First-principles data

Q: What does DFT-r2SCAN give for neutral $\mathrm{V_{O}}$ (site 4 of 14) in alpha-yttrium disilicate (space group P$\bar{1}$, #2) (44-atom cell)?
A: The calculated maximum bandgap in the neighbourhood of the Fermi energy is 3.339 eV and the calculated occupied-unoccupied gap is 3.339 eV.

Task: estimate the DFT-HSE06 result for $\mathrm{P_{N}}$ (3-fold site) in Hf$_3$N$_2$O$_3$ (space group Cmc2$_1$, #36) (1 in 8).
Answer: calculated maximum bandgap in the neighbourhood of the Fermi energy 2.979 eV and calculated occupied-unoccupied gap 2.979 eV

Q: What does DFT-HSE06 give for $\mathrm{Sn_{Ta}}$ in tantalum pentoxide (space group Pmmn, #59) (12.5% Sn) (remark: doubtful: the moment doesn't fit the electron count, so bands are partly filled on this k-mesh)?
A: The calculated maximum bandgap in the neighbourhood of the Fermi energy is 3.111 eV, the calculated occupied-unoccupied gap is 0.000 eV, the cell spin magnetic moment is 0.777 μ_B and the maximum spin magnetic moment on a single atom is 0.133 μ_B.
In the lab, undoped Ta2O5 (Amm2) shows a band gap of 4.0 eV (powder, diffuse reflectance).

Q: What does N12 give for $\mathrm{Ag_{Ge}}$ in chalcopyrite cadmium germanium phosphide (space group I$\bar{4}$2d, #122) (1 in 8)?
A: The calculated maximum bandgap in the neighbourhood of the Fermi energy is 0.673 eV and the calculated occupied-unoccupied gap is 0.000 eV.
Experimentally, undoped CdGeP2 (chalcopyrite, I-42d) has a band gap of 1.72 eV.